DFT results

DFT-r2SCAN predicts that Hg2Cu3 (space group C2/m) has a D(E) averaged from about 0.2 eV below to about 0.2 eV above E_F of 0.285 states/eV per atom, a VRH shear modulus G of 23.77 GPa, an E_Hill of 66.19 GPa, a Poisson's ratio (Hill) of 0.393, a polycrystalline longitudinal elastic wave velocity v_l of 3.245 km/s and an aggregate shear-wave velocity V_S of 1.365 km/s.
DFT-r2SCAN gives In4BAs5 (space group I-4) a directionally averaged hole effective mass (harmonic mean) of 0.089 mₑ.
PET-OMAD-S (machine-learned potential) gives LaAg2ZnIn (space group Cmcm) (remark: doubtful: it relaxed to a cell whose proportions differ from the given one's by over 8%) a mean atomic volume of 22 Å^3/atom.
DFT-PBEsol gives Ag2HgSnSTe3 (space group Cm) a heat of formation of -0.1 eV atom⁻¹.
DFT-PBEsol predicts that calcium monoaluminate (space group P2_1/m) (under biaxial strain of -0.8% in the (001) plane) has a mean atomic volume of 10 Å^3/atom. In experiments on unstrained CaAl2O4 (P21/c), the volume is 12.73 Å³/atom (diffraction).
DFT-r2SCAN predicts that Ba2LaRuO6 (space group R-3) (uniaxial strain ∥ [0001]: -1%) (remark: not the ground state) has a largest atomic spin magnetic moment of 1.817 Bohr magnetons, a strain energy per atom of 0.560 meV per atom and a uniaxial tensile stress (negative in compression) of -1.150 GPa. Experiment gives unstrained Ba2LaRuO6 (P-1) an ordered moment of 1.96 μB (powder, for Ru, neutron diffraction).
DFT-r2SCAN predicts that WRuCoNi (space group Pmmm) has an a of 3.636 angstrom, a lattice constant b of 3.681 angstrom, a c-axis length of 3.733 angstrom, a ρ of 13.38 g cm⁻³ and an average nearest-neighbor distance ⟨d_NN⟩ of 2.587 angstrom.
DFT-r2SCAN gives caesium calcium chloride (space group P4/mbm) (remark: doubtful) a static dielectric constant ε_0 of 9.
r2SCAN+D3(BJ) gives HfTi2Au9 (space group P-3m1) a heat of formation of -0.2 eV atom⁻¹.
DFT-HSE06 gives silver gallate (space group I-42d) (uniaxial strain ∥ [110]: +2.4%) a calculated energy band gap of 1.7 eV. In experiments on unstrained AgGaO2 (β, cristobalite type), the band gap is 2.18 eV.
DFT-r2SCAN predicts that In3NP2 (space group C222) has a wavenumber of the lowest-lying optical phonon at the Brillouin zone centre (negative if imaginary) of 65.41 cm^-1.
DFT-r2SCAN gives LaBiO2Te (space group I4mm) a heat of formation of -2.1 eV atom⁻¹.
r2SCAN0 predicts that zirconium(IV) selenide (space group R-3m) (under 3 GPa pressure) has a calculated lowest direct bandgap of 2.536 eV. Measurements on ZrSe2 (P-3m1) at ambient pressure find a smallest direct gap of 1.61 eV.
DFT-HSE06 gives Cu2ZnGeS3Te (space group Cm) (under +1.5% shear between [001] and [010]) an average nearest-neighbor distance ⟨d_NN⟩ of 2.326 angstrom, a min. Cu–1NN distance of 2.318 angstrom and a longest Cu–X distance (X = first-shell neighbor) of 2.578 angstrom.
DFT (LDA) predicts that MgScPt (space group Cmcm) has a D(E) averaged from about 0.2 eV below to about 0.2 eV above E_F of 0.645 states/eV per atom.
DFT-r2SCAN predicts that In4NAs3 (space group P3m1) (under 3 GPa pressure) has a wavenumber of the lowest-lying optical phonon at the Brillouin zone centre (negative if imaginary) of 30.45 cm^-1.